Benchmark for C6H5ClN2O2 (Pc)

Volume: calculated: rVV10 10.62 Å³/atom; PET-MAD-S 1.6+D3(BJ) (machine-learned potential) 10.74 Å³/atom | measured: 11.31 Å³/atom (293 K, diffraction)